Formula  Symmetry  System  Functional  Remark  Result  observed
cubic Mn₈CoNi₃Al₄  P4̄3m  [110] axis strained uniaxially by +0.8%  GGA-PBEsol  doubtful  density of states within about 0.4 eV of the Fermi level 0.849 states/eV per atom; spin polarisation near the Fermi level -0.73 %; largest spin moment on one atom 2.619 μB; energy relative to the unstrained cell 0.265 meV/atom; uniaxial stress, positive in tension 1.050 GPa  -
chalcopyrite silver aluminum disulfide  -  +4.5% [110]/[001] shear strain  HSE  -  calculated smallest direct gap 3.149 eV; energy relative to the unstrained cell 3.318 meV/atom; shear stress 1.295 GPa  unstrained AgAlS2 (I-42d): band gap 3.19 eV (single crystal, 300 K, thermoreflectance)
orthorhombic CsUAuTe₃  Cmcm  +2.4% (010) biaxial strain  GGA-PBEsol  -  lattice constant a 4.423 Å; lattice constant b 16.49 Å; lattice constant c 11.41 Å; density 7.590 g/cm³; mean distance to the nearest neighbour 2.967 Å; shortest distance from Au to its first shell of neighbours 2.732 Å  -
Ca2AgSbS4  Imma  Imma order with 46% unlike pairs  WC  doubtful: it includes the strain energy of another functional's geometry  formation energy -1.3 eV per atom  -
orthorhombic Ba₃SrGe₂O₈  Amm2  -  GGA-PBEsol  -  hole mass (harmonic mean over directions) 1.728 m_e  -
TiSi  P4/mmm  on the lattice of TiAl  HSE  -  calculated band gap 0.0 eV  unstrained TiSi (Pnma): band gap 0 eV (metallic, no gap)
tetragonal Cr₄Fe  I4/m  -  r²SCAN+SOC  -  magnetic moment 0.5 μB per atom  -
BaHfPb2O6  F-43m  -  r²SCAN+rVV10  -  formation energy -2.4 eV per atom  -
orthorhombic CN₂OSe₂  P2₁2₁2₁  -  r²SCAN+D3(BJ)  -  median energy of the optical transitions 5.419 eV  -
rhombohedral Sc₂SiS  R3̄m  -  SevenNet-l3i5 (machine-learned potential)  -  formation energy -1.3 eV per atom  -
orthorhombic Na₆O₂ClBr  Cmmm  -  WC  doubtful: it includes the strain energy of another functional's geometry  formation energy -1.6 eV per atom  -
tetragonal La₂Sb  I4/mmm  (001) in-plane biaxial strain of +3.6%, no out-of-plane cell relaxation  r²SCAN  -  calculated band gap 0.0 eV  unstrained La2Sb (I4/mmm): band gap 0 eV (a metal, no gap)
hexagonal PuNi₅  P6/mmm  +0.5% (0001) biaxial strain  r²SCAN  doubtful  volume 13 Å³ per atom  unstrained PuNi5 (P6/mmm): volume 13.62 Å³/atom (diffraction)
hexagonal manganese metal  P6₃/mmc  -  GGA-PBEsol  -  density of states within about 0.2 eV of the Fermi level 1.225 states/eV per atom; mean Fermi velocity 2.954 10⁵ m/s  -
BeP2  P21/c  at 10 GPa  r²SCAN  -  calculated smallest direct gap 1.180 eV  -
rhombohedral NaLi₂Rh₃Se₆  R3̄  at the lattice parameters of NaLi₂Rh₃S₆  HSE  -  calculated smallest direct gap 1.482 eV  -